Computed values

Compound & Space group & System & Theory & Remark & Volume [Å³/atom] & lab value \\
\hline
Zr$_3$WN$_6$ & Cmc2$_1$ & - & r2SCAN & - & 12.5 & - \\
Ba$_4$Mg$_4$AsP$_3$O$_2$ & Amm2 & biaxial ε$_∥$ = -3%, (010) plane & SevenNet-0+D3(BJ) (machine-learned potential) & - & 21.6 & - \\
tetragonal TlSe & I4/mcm & - & r2SCAN & - & 29.4 & volume = 28.02 Å³/atom (diffraction) \\
CaAuLi$_3$ & I4mm & - & PBEsol & doubtful: two programs disagree under PBEsol & 22.1 & - \\
B4 MgS & - & - & optB86b-vdW & - & 22.7 & MgS (Fm-3m): volume = 17.61 Å³/atom (diffraction) \\
Hg$_2$SnGeSb$_3$P & P1 & - & PBEsol & - & 30.1 & - \\
V$_2$MoO$_8$ & P1 & Cm ordering & r2SCAN & - & 12.9 & V2MoO8 (Cmm2): volume = 13.18 Å³/atom (diffraction) \\
β-KrF$_2$ & - & external pressure of 2 GPa & r2SCAN+D3(BJ) & - & 17.9 & - \\
CdZn$_4$S$_2$Se$_3$ & R3m & biaxial ε$_∥$ = +2.4%, (0001) plane & PBEsol & - & 22.9 & - \\
TiV2CrN4 & Imma & Imma order with 46% unlike pairs & PBEsol & - & 8.7 & - \\
V$_6$WFe & Amm2 & - & r2SCAN+rVV10 & - & 13.0 & - \\
In$_2$Al$_6$AsPSb$_6$ & Cm & biaxial ε$_∥$ = -4.5%, (001) plane & HSE06 & - & 26.8 & - \\
Cd3MnTe4 & R3m & no spin & r2SCAN & - & 32.1 & - \\
SnSe & I4/m & biaxial ε$_∥$ = -1.6%, (001) plane & PBEsol & - & 30.9 & unstrained SnSe (Fm-3m): volume = 27.27 Å³/atom (diffraction) \\
chalcopyrite CuBSe$_2$ & - & biaxial ε$_∥$ = +0.5%, (100) plane & PBEsol & - & 16.7 & - \\
V$_2$Al$_5$Fe & Cmmm & external pressure of 10 GPa & PBEsol & - & 13.2 & - \\